compound & space group & system & method & remark & result & lab value \\
\hline
eta-UO$_{3}$ & - & - & SevenNet-l3i5 (machine-learned potential) & - & cell volume per atom 13.9 A^3/atom & UO3 (Pm-3m): volume 17.82 Å³/atom (diffraction) \\
CrBaS$_{2}$ & No. 129 & (100) slab, slab thickness = 4.5 Å & HISS & doubtful: it includes the strain energy of another functional's geometry & surface energy 0.54 J/m2 & - \\
AlHf$_{4}$C$_{2}$Se & No. 187 & neutral Vac$_{\mathrm{Al}}$, 32 atoms/cell & SCAN & - & DOS near E$_{F}$ (about ±0.4 eV) 0.297 states/eV per atom & - \\
AlCo$_{4}$La & No. 187 & Zn$_{\mathrm{Al}}$, substitution level 1/6 & r²SCAN+rVV10 & - & DOS near E$_{F}$ (about ±0.4 eV) 0.904 states/eV per atom; near-E$_{F}$ spin polarization -53.88 %; total magnetic moment per cell 30.94 μ_B; highest spin magnetic moment among all atomic sites 1.808 μ_B & - \\
ordered Mg$_{0.75}$Zn$_{0.25}$O & No. 129 & (100) slab, slab thickness = 7.5 Å & HISS & - & EA 2.40 eV & - \\
FeCo3 & Pm-3m & - & HSE06 & - & magnetic moment per atom 2.18 Bohr magnetons per atom & - \\
Ag$_{5}$Zr & No. 123 & Cu$_{\mathrm{Ag}}$ (site 3 of 3), substitution level 1/20 & PBEsol & - & substitution energy E$_{sub}$ 0.24 eV & - \\
Ta$_{2}$CuO$_{6}$ & No. 44 & (100) slab, slab thickness = 8.5 Å & r²SCAN & - & EA 6.16 eV & - \\
IrSc$_{2}$ & No. 227 & W$_{\mathrm{Sc}}$ (6-fold site), substitution level 1/16 & PET-MAD-S 1.6 (machine-learned potential) & - & substitution energy E$_{sub}$ 0.96 eV & - \\
SrAs$_{3}$ & No. 12 & Ge$_{\mathrm{As}}$ (6-fold site), Ge doping level: 4.17% & optB88-vdW & - & DOS near E$_{F}$ (about ±0.4 eV) 0.127 states/eV per atom & - \\
Sn$_{2}$GeN$_{4}$ & No. 74 & - & r²SCAN & - & calculated electronic band gap 0.90 eV & - \\
CoAuSn6 & R-3 & - & HSE06 & - & calculated electronic band gap 0.00 eV & - \\
Hf$_{3}$S$_{2}$Se$_{3}$Te & No. 8 & neutral Te$_{\mathrm{Se}}$ (site 1 of 3), 27 atoms/cell & rVV10 & - & DOS near E$_{F}$ (about ±0.4 eV) 0.154 states/eV per atom & - \\
ZnCoRhTa & No. 119 & - & PET-OMat-S (machine-learned potential) & - & lowest zone-centre optic mode frequency (negative when imaginary) 129.6 cm^-1 & - \\
Zr$_{6}$C$_{2}$N & No. 136 & (100) slab, slab thickness = 10.8 Å & PBEsol & - & DOS near E$_{F}$ (about ±0.2 eV) 0.777 states/eV per atom & - \\
Pt8Ag & I4/mmm & neutral Pt vacancy (next to 2 Ag and 8 Pt), 27-atom cell & HSE03 & - & DOS near E$_{F}$ (about ±0.4 eV) 0.823 states/eV per atom & - \\
NbTi$_{2}$Zr$_{3}$N$_{6}$ & No. 156 & Sb$_{\mathrm{Nb}}$, substitution level 1/4 & PBEsol & - & DOS near E$_{F}$ (about ±0.4 eV) 0.370 states/eV per atom & - \\
Rh$_{6}$CoCuGa$_{8}$ & I4/mmm, #139 & - & PBEsol+DMFT & - & largest local d moment surviving at long times in the paramagnet 0.480 μ_B; largest equal-time local magnetic moment of any d shell 1.423 μ_B; mass enhancement m*/m 1.363 & - \\
ordered PbSe$_{0.5}$Te$_{0.5}$ & No. 10 & (110) slab, slab thickness = 3.8 Å & WC & - & calculated electronic band gap 0.34 eV & bulk PbSe0.5Te0.5 (alloy, Fm-3m): band gap 0.3 eV (300 K, optical gap) \\
NbTa$_{4}$Ti$_{3}$C$_{4}$ & No. 156 & - & r²SCAN & - & DOS near E$_{F}$ (about ±0.4 eV) 0.598 states/eV per atom & - \\
ordered Sb$_{2}$Se$_{0.5}$Te$_{2.5}$ & No. 44 & - & r²SCAN & - & lattice parameter along the a axis 4.370 Å; lattice constant b 6.256 Å; cell length c 22.61 Å; ρ 6.470 g cm⁻³; average nearest-neighbour interatomic distance 3.028 Å; minimum interatomic distance 2.932 Å & - \\
ordered CdSe$_{0.8}$Te$_{0.2}$ & No. 82 & neutral Te$_{\mathrm{i}}$, pure-element reservoirs, 30-atom supercell & PBEsol & - & formation energy E$_{f}$ 1.88 eV & - \\
RhCoSb$_{4}$ & No. 7 & - & r²SCAN & - & calculated electronic band gap 0.00 eV & - \\
TiZrGe & No. 139 & W$_{\mathrm{Ti}}$, substitution level 1/10 & rev-vdW-DF2 & - & DOS near E$_{F}$ (about ±0.4 eV) 0.853 states/eV per atom & - \\
SnZrBa$_{2}$O$_{6}$ & No. 225 & neutral Zr$_{\mathrm{Sn}}$, 40 atoms/cell & PBEsol0 & - & calculated maximum bandgap in the neighbourhood of the Fermi energy 6.162 eV; calculated occupied-unoccupied gap 6.162 eV & undoped BaZr0.5Sn0.5O3 (alloy, Pm-3m): band gap 4.2 eV (UV-vis diffuse reflectance at room temperature) \\
SmCa$_{4}$B$_{3}$O$_{10}$ & No. 8 & Sr$_{\mathrm{Ca}}$ (site 1 of 2), substitution level 1/8 & r²SCAN & doubtful: the cells may be in different spin or electronic states, so their differences needn't come from the stated change & calculated maximum bandgap in the neighbourhood of the Fermi energy 2.217 eV; calculated occupied-unoccupied gap 1.171 eV & - \\
H$_{6}$PNO$_{4}$ & No. 122 & Si$_{\mathrm{P}}$, substitution level 1/4 & rSCAN & doubtful: it includes the strain energy of another functional's geometry & substitution energy E$_{sub}$ 1.23 eV & - \\
ordered Zn$_{0.5}$Cd$_{0.5}$SbTe$_{2}$Cl & No. 12 & - & HISS & doubtful: the cell and its end members may not have kept one structure & energy of mixing ΔE$_{mix}$ (reference states: CdSbTe$_{2}$Cl and ZnSbTe$_{2}$Cl, both in space group C2/m) 15.76 meV per atom & - \\
NiV$_{3}$ & No. 223 & Sb$_{\mathrm{Ni}}$, substitution level 1/8 & PET-OMat-S (machine-learned potential) & - & substitution energy E$_{sub}$ 0.47 eV & - \\
BaCaSn & Pnma & (001) surface, 14.3 Å film & HSE06 & - & ionization energy 2.55 eV & - \\
B19 WIr & Pmma & (001) surface, 14.4 Å film & LDA & - & E$_{vac}$ − E$_{F}$ 5.43 eV & - \\
HgP$_{2}$ & No. 33 & (100) slab, slab thickness = 19.6 Å & HSE06 & - & surface energy 0.34 J/m2 & - \\